Simulation summary

Calculations on rutile-type RhO2 with DFT (LDA) (remark: doubtful: it includes the strain energy of another functional's geometry) yield a formation enthalpy of -1.2 eV/atom. In the lab, RhO2 (P42/mnm) shows a formation enthalpy of -245 kJ/mol (extrapolated from measurements at 850 to 1,050 K, at 298 K, from a solid-state electrochemical cell's emf). With DFT-PBEsol, we obtain for CoPtSi2 (space group P21) an atomic volume of 12 Å3/atom. Calculations on theta-Al2O3(100) (11.6 Å thick film) with DFT-PBE yield an ionization potential of 6.9 eV. Calculations on RuCoNi2 (space group Cm) with WC yield an average DOS within approximately ±0.4 eV of the Fermi level of 1.458 states/eV per atom, a spin polarization around the Fermi energy of -23.98 % and a largest local magnetic moment (spin contribution) of 1.393 Bohr magnetons. With DFT (LDA), we obtain for a sheet of 4H-SnS2 (space group P63mc) (2 layers) a cleavage energy Ecl of 0.2 J/m². With optB88-vdW, we obtain for PdSi (space group P213) an average DOS within approximately ±0.4 eV of the Fermi level of 0.361 states/eV per atom. Calculations on MnFeS2O8 (space group C2/m) with revTPSS yield a largest local magnetic moment (spin contribution) of 4.585 Bohr magnetons. With DFT (LDA), we obtain for Zn substituting for Al (next to 4 Al, 5 Ta and 3 Ti) in TiTaAl2 (space group C2/m) (1 in 18) a ΔE_sub of 0.4 eV. With DFT-PBE, we obtain for AuCu3Sn4 (space group P-3m1) an average DOS within approximately ±0.2 eV of the Fermi level of 0.350 states/eV per atom. With DFT-PBE, we obtain for m-ZrO2 a formation enthalpy of -3.4 eV/atom. In experiments on it, the formation enthalpy is -258.2 kcal/mol (baddeleyite). With DFT-PBE, we obtain for a nitrogen substitutional on oxygen (NO) (next to 3 Mg and 3 Zn) in Mg2ZnO3 (space group P-3m1) (1 in every 12 substituted) a lattice constant a of 3.029 Å, a lattice parameter c of 7.446 Å, an average distance from the dopant site to its 6 nearest neighbors of 2.140 Å and a per-atom volume change ΔV/V0 of 0.603 %. Calculations on a 2D sheet of Ga3TeSeS with DFT-PBE yield an E_mix (reference: Ga3TeSe2 and Ga3TeS2 sheets of the same type) of 0.535 meV/atom. Calculations on ordered Zr0.5Hf0.5C (space group P4/mmm) with WC yield a calculated E_gap of 0.0 eV. Calculations on ordered W0.5Mo0.5Se0.5Te1.5 (space group P21/m) with optB88-vdW (remark: doubtful: it includes the strain energy of another functional's geometry) yield a formation enthalpy of -0.2 eV/atom. Calculations on AlB3As4 (space group P-43m) with DFT-PBEsol yield a density ρ of 4.695 g/cc, an average nearest-neighbor distance ⟨dNN⟩ of 2.156 Å, a lattice constant a of 5.026 Å, an avg. distance from B to its 4 NNs of 2.132 Å and an avg. distance from Al to its 4 NNs of 2.323 Å. With r²SCAN+rVV10, we obtain for ordered W0.5Mo0.5Te0.5Se1.5 (space group P1) a lattice constant a of 3.360 Å, a unit cell dimension b of 5.811 Å and a lattice parameter c of 13.90 Å. With DFT-PBEsol, we obtain for ReSTe (space group F-43m) a formation enthalpy of -0.4 eV/atom. With DFT-PBEsol, we obtain for a neutral hydrogen interstitial defect (H(i)) in SiO2 (space group Pna21) (periodic cell with 24 atoms) a total spin magnetic moment of the cell of 1 Bohr magnetons. Calculations on TiCuAl4 (space group I-4m2) with DFT-PBE yield a lattice constant a of 3.930 Å and a lattice parameter c of 23.58 Å. With DFT-PBE, we obtain for body-centered cubic W an average DOS within approximately ±0.2 eV of the Fermi level of 0.449 states/eV per atom and a mean magnitude of the group velocity on the Fermi surface of 7.851 10⁵ m/s. Calculations on BeZn2S3 (space group P3m1) with HSE06@PBE yield a calculated E_gap of 4.0 eV. With DFT-PBEsol, we obtain for wurtzite GaSb(11-20) (space group P63mc) (12.9 Å thick film) an average nearest-neighbor distance ⟨dNN⟩ of 2.629 Å, a distance between the top and bottom atomic planes of the slab of 11.25 Å and a shortest interatomic distance of 2.605 Å. With HSE06+D3(BJ), we obtain for a (110)-cut slab of BAs (~14 Å thick) an ionization potential of 5.5 eV. With r²SCAN+D4, we obtain for MgCd2Te3(11-20) (space group P3m1) (4.7 Å thick film) (remark: doubtful: it includes the strain energy of another functional's geometry) a surface formation energy of 0.3 J/m².